cubic F<sub>3</sub>NiRb by G0W0@HSE06 -> least direct gap within one spin by G0W0 from HSE06 8.90 eV, splitting of the conduction edge between the spins by G0W0 from HSE06 0.00 eV, band gap by G0W0 from HSE06 8.88 eV, splitting of the valence edge between the spins by G0W0 from HSE06 0.00 eV
CdCl2-type Cl<sub>2</sub>Co by G0W0@HSE06 -> least direct gap within one spin by G0W0 from HSE06 5.42 eV, splitting of the conduction edge between the spins by G0W0 from HSE06 0.00 eV, band gap by G0W0 from HSE06 5.33 eV, splitting of the valence edge between the spins by G0W0 from HSE06 0.00 eV [measured: optical gap 3.35 eV (single crystal, charge-transfer absorption edge)]
ε-FeHO<sub>2</sub> by G0W0@HSE06 -> least direct gap within one spin by G0W0 from HSE06 4.08 eV, splitting of the conduction edge between the spins by G0W0 from HSE06 0.00 eV, band gap by G0W0 from HSE06 4.05 eV, splitting of the valence edge between the spins by G0W0 from HSE06 0.00 eV
α-Cr<sub>2</sub>O<sub>3</sub> by G0W0@HSE06 -> least direct gap within one spin by G0W0 from HSE06 4.95 eV, splitting of the conduction edge between the spins by G0W0 from HSE06 0.00 eV, band gap by G0W0 from HSE06 4.89 eV, splitting of the valence edge between the spins by G0W0 from HSE06 0.00 eV [measured: band gap 3.5 eV (eskolaite)]
alpha-Fe<sub>2</sub>O<sub>3</sub> by G0W0@HSE06 -> least direct gap within one spin by G0W0 from HSE06 3.92 eV, splitting of the conduction edge between the spins by G0W0 from HSE06 0.00 eV, band gap by G0W0 from HSE06 3.91 eV, splitting of the valence edge between the spins by G0W0 from HSE06 0.00 eV [measured: band gap 2.2 eV (hematite, direct)]
O<sub>4</sub>SbV (space group I4<sub>1</sub>md, No. 109) by G0W0@HSE06 -> least direct gap within one spin by G0W0 from HSE06 2.70 eV, splitting of the conduction edge between the spins by G0W0 from HSE06 0.27 eV, band gap by G0W0 from HSE06 2.08 eV, splitting of the valence edge between the spins by G0W0 from HSE06 2.20 eV